DFT results

When Ag3Si (P63/mmc) is calculated with r2SCAN-L, the density of states within about 0.2 eV of the Fermi level is 0.288 states/eV per atom.
When In2Al3As2Sb3 (R3m) (-1.5% biaxial strain in the (0001) plane) is calculated with r2SCAN meta-GGA (remark: without LO-TO splitting), the highest zone-center phonon frequency is 364 cm-1.
We ran PET-MAD-S 1.6 (machine-learned potential) on Nb2ZrHfSi2 (I4mm) and found that its formation energy is -0.76 eV/atom.
When K3H2F (I4/mmm) is calculated with HSE06 hybrid DFT, the volume is 21.3 Å³/atom.
We ran DFT-LDA on GaCu2Ti (P4/mmm) and found that its formation energy is -0.18 eV/atom.
When rhombohedral lanthanum gallate (R-3c) (uniaxial strain ∥ [1-100]: +3.6%, transverse dimensions constant) is calculated with HSE06 hybrid DFT, the computed smallest direct gap is 5.057 eV. Experimentally, unstrained LaGaO3 (Pnma) has a band gap of 4.4 eV.
When Sn4SSe2Te (R3m) (on the lattice of Ge4SSe2Te) is calculated with r2SCAN meta-GGA, the density of states within about 0.2 eV of the Fermi level is 0.146 states/eV per atom.
When Cu2Be (I4/mmm) is calculated with AM05, the resistivity times mean free path, ρλ (along c) is 8.734 10⁻¹⁶ Ω m².
We ran PET-OMAD-S (machine-learned potential) on WTiC (Cm) and found that its lowest optical phonon at the zone centre (negative if imaginary) is 116.9 cm⁻¹.
We ran PET-OMAD-S (machine-learned potential) on LuZrGe (P4/nmm) and found that its lowest optical phonon at the zone centre (negative if imaginary) is 62.93 cm⁻¹.
When Ag2BaBr8 (I422) (uniaxial strain ∥ [110]: +2%, transverse dimensions constant) is calculated with r2SCAN meta-GGA (remark: doubtful: it relaxed to a cell whose proportions differ from the given one's by over 8%), the energy relative to the unstrained cell is 1.082 meV/atom and the uniaxial stress, positive in tension is 0.471 GPa.
We ran DFT (PBEsol) on MnCoNiIn (F-43m) and found that its bulk modulus is 167 GPa.
When Ca2BaI2Br4 (C2) is calculated with DFT (PBEsol), the mean electronic relative permittivity is 3.412 and the long-wavelength refractive index (mean over directions) is 1.847.
We ran vdW-DF2 on Sc2SeS2 (Pm) and found that its formation energy is -1.98 eV/atom.
When W3VC2Si2 (P3m1) is calculated with MS0, the formation energy is 0.09 eV/atom.
We ran DFT (PBEsol) on ScLaNa2Te4 (P2/m) and found that its hole mass (harmonic mean over directions) is 0.368 m_e, its shear modulus (Hill average) is 17.96 GPa, its Young's modulus (Hill average) is 45.30 GPa, its highest zone-centre vibration of the computed cell is 209.8 cm⁻¹, its Poisson's ratio (Hill average) is 0.261 and its longitudinal speed of sound in a polycrystal is 3.342 km/s.
When halite (sodium chloride) (+0.8% equibiaxial strain in (110)) is calculated with GW (G0W0@LDA), the computed smallest direct gap is 8.030 eV. In experiments on unstrained NaCl (Fm-3m), the optical gap is 7.9 eV (lowest absorption peak).
We ran HSE06+D3(BJ) on Ti2SSeTe2 (P3m1) and found that its formation energy is -0.96 eV/atom.
When RhB2 (Pmmn) is calculated with r2SCAN+D3(BJ)+SOC, the density of states within about 0.2 eV of the Fermi level is 0.446 states/eV per atom.
When Zr2LaBaO6 (P4/mmm) is calculated with MACE-MPA-0 (machine-learned potential), the shear modulus (Hill average) is 66.99 GPa, the Young's modulus (Hill average) is 176.0 GPa, the elastic constant C11 is 285.3 GPa, the elastic constant C12 is 94.64 GPa, the elastic constant C13 is 92.06 GPa and the elastic constant C33 is 289.9 GPa.
We ran HSEsol on Rh10ScZr (C2/m) and found that its computed band gap is 0.00 eV.
When Al5BN6 (P31m) is calculated with DFT (PBEsol), the volume is 9.6 Å³/atom.
We ran HSE12 on RuRh (Pm-3m) and found that its computed band gap is 0.00 eV.
When TaInTlKSe4 (I222) is calculated with DFT-LDA, the energy of mixing from KTl2TaSe4 and KIn2TaSe4 in the I-42m structure is -1.498 meV/atom.